LiNiPdF$_{6}$ (P4$_{2}$nm, tetragonal) was studied in r²SCAN+U, where its cell volume per atom equals 11.3 Å3/atom.

When CsSmGeSe4 (P212121) is measured, the volume is 31.04 Å³/atom (298 K, diffraction). Within r²SCAN+rVV10, CsSmGeSe$_{4}$ (P2$_{1}$2$_{1}$2$_{1}$, orthorhombic) is found to have a cell volume per atom of 31.0 Å3/atom.

Within r²SCAN+rVV10, K$_{2}$UTiTe$_{4}$ (P2/m, monoclinic) is found to have a cell volume per atom of 33.3 Å3/atom.

Within DFT (r2SCAN), PrZnSn (P6$_{3}$/mmc, hexagonal) is found to have a cell volume per atom of 25.3 Å3/atom.

La$_{2}$Rh$_{3}$PtAs$_{4}$ (P$\bar{4}$m2, tetragonal) was studied in DFT (r2SCAN), where its cell volume per atom equals 18.9 Å3/atom.

Within DFT (r2SCAN), Ba$_{2}$TeO$_{5}$ (C2, monoclinic) is found to have a cell volume per atom of 20.4 Å3/atom.

CsPbAsBr$_{6}$ (P312, trigonal) was studied in r²SCAN+rVV10, where its cell volume per atom equals 40.6 Å3/atom.

Mg$_{2}$Rh$_{5}$BeB$_{2}$ (P4/mbm, tetragonal) was studied in DFT (r2SCAN), where its cell volume per atom equals 12.0 Å3/atom.